Calculations on Ti4MoSi3 [Cmmm, No. 65] (at 8 GPa) with r2SCAN meta-GGA yield a lattice parameter a of 5.559 Å, a b-axis length of 11.46 Å, a cell parameter along the c axis of 3.545 Å, a D_calc of 5.467 g/cm^3, a mean nearest-neighbor separation of 2.632 Å and a d_min(Si–first shell) of 2.613 Å.
Calculations on C14N2H6SeS [P1, No. 1] (at 6 GPa) with r2SCAN+D3(BJ) yield a lattice parameter a of 3.432 Å, a b-axis length of 5.384 Å, a cell parameter along the c axis of 11.89 Å, a D_calc of 2.399 g/cm^3, a mean nearest-neighbor separation of 1.250 Å and a d_min(Se–first shell) of 1.851 Å.
Calculations on LaBiO4 [C2/c] (-1% uniaxial strain along [010]) with HSE06 hybrid DFT yield a lattice parameter a of 7.431 Å, a b-axis length of 11.47 Å, a cell parameter along the c axis of 5.321 Å, a D_calc of 7.784 g/cm^3, a mean nearest-neighbor separation of 2.103 Å and a d_min(Bi–first shell) of 2.017 Å.
With DFT (PBEsol), we obtain for MnCo3Al2 [P-3m1, No. 164] (+3% uniaxial strain along [0001]) a lattice parameter a of 3.959 Å, a cell parameter along the c axis of 10.06 Å, a D_calc of 6.947 g/cm^3, a mean nearest-neighbor separation of 2.432 Å, a d_min(Co–first shell) of 2.428 Å and a longest Co–neighbour distance in the first coordination sphere of 2.558 Å.
With r2SCAN meta-GGA, we obtain for SrScAg2Ga2 [P-3m1, No. 164] (+2.25% uniaxial strain along [0001]) a lattice parameter a of 4.532 Å, a cell parameter along the c axis of 7.604 Å, a D_calc of 5.987 g/cm^3, a mean nearest-neighbor separation of 2.829 Å, a d_min(Sr–first shell) of 3.528 Å and a longest Sr–neighbour distance in the first coordination sphere of 3.802 Å.
As measured, Fe2CoGe (F-43m) has a = 5.76 Å (polycrystal, 295 K, X-ray diffraction). With DFT (PBEsol), we obtain for inverse Heusler Fe2CoGe a lattice parameter a of 5.632 Å, a D_calc of 9.042 g/cm^3, a mean nearest-neighbor separation of 2.439 Å, a d_min(Co–first shell) of 2.439 Å and a longest Co–neighbour distance in the first coordination sphere of 2.439 Å.
Calculations on SnGaF5 [Immm, No. 71] with r2SCAN meta-GGA yield a lattice parameter a of 3.905 Å, a b-axis length of 6.777 Å, a cell parameter along the c axis of 8.336 Å, a D_calc of 4.266 g/cm^3 and a mean nearest-neighbor separation of 1.952 Å.
With r2SCAN+D3(BJ), we obtain for HfZr2S3Te3 [Cm, No. 8] (-2.4% biaxial strain in the (001) plane) a lattice parameter a of 19.24 Å, a b-axis length of 3.695 Å, a cell parameter along the c axis of 6.623 Å, a D_calc of 5.957 g/cm^3, a mean nearest-neighbor separation of 2.631 Å and a d_min(S–first shell) of 2.473 Å.